Simulation summary

crystal, symmetry, system, lab value, theory, remark, result
PdAg2(100) surface, "Pnma, No. 62", 11.5 Å film, -, GAM, doubtful: it includes the strain energy of another functional's geometry, surface energy γ 0.90 J/m^2
MgRuGa, -, "(100)-oriented slab, about 10 Å thick (on the ordered crystal's own axes)", -, DFT-PBEsol, -, calculated E_gap 0.00 eV
Ba2ZrTiO6, P4mm, "Fe substituting for Ti, 1 in 4", "undoped Ba2ZrTiO6 (alloy, Pm-3m): band gap 3.3 eV (diffuse reflectance)", RS-DDH, -, calculated max. energy gap near E_F 2.403 eV; calculated energy of the lowest unoccupied state relative to the highest occupied state 2.403 eV; total magnetic moment per cell 4 μ_B; highest spin moment of any atom 3.383 μ_B
TiB, Pnma, "O substituting for B, 1 in 16", -, N12, doubtful: it includes the strain energy of another functional's geometry, energy of substitution -0.89 eV
InAlSe2, R3m, "neutral Se vacancy (site 2 of 2), 28-atom cell, from the pure elements", -, MACE-MPA-0 (machine-learned potential), -, formation energy E_f 1.62 eV
Sc4AgCu, P4/mmm, -, -, DFT-PBEsol, -, average volume per atom 20.1 Å3/atom
Ni2AuCu8, -, "(001) film, about 11 Å thick (on the ordered crystal's own axes), with Li for the outermost Cu", -, DFT-r2SCAN, -, work function 3.24 eV
VMo(111) surface, "Fd-3m, No. 227", 10.5 Å film, -, DFT-HSE06, -, calculated E_gap 0.00 eV